DFT results

SOGGA run on WSO₂ (P4/mmm) finished: volume = 16.9 Å³ per atom
HSE06 run on Y4Ag4SeS3Te4 (Pm) finished: volume = 26.1 Å³ per atom
GGA-PBEsol run on BaZn2Al5 (Immm) finished: volume = 19.6 Å³ per atom
r2SCAN+rVV10 run on Zr₈MoWGe₆ (I4̄2m) finished: volume = 18.3 Å³ per atom
r²SCAN run on La₄BiAsPTe (P2/m) finished: volume = 32.0 Å³ per atom
r²SCAN run on Cs₂SnHgBr₆ (R3̄) finished: volume = 37.0 Å³ per atom
HSE06 run on LiNaPb₂Cl₆ (R3) finished: volume = 27.3 Å³ per atom
GGA-PBEsol run on La6Ru2Zn (C2/m) finished: volume = 26.4 Å³ per atom
HISS run on K₂NaLi₃Ni₂O₄ (C222) finished: volume = 13.7 Å³ per atom
r²SCAN run on InSn3 (P63/mmc) finished: volume = 26.8 Å³ per atom
GGA-PBEsol run on VCu₃O₆ (Cmc2₁) finished: volume = 12.5 Å³ per atom
HSE06 run on Cs₆AlSb₃ (P2₁/m) finished: volume = 45.8 Å³ per atom [experiment: volume = 44.02 Å³/atom (diffraction)]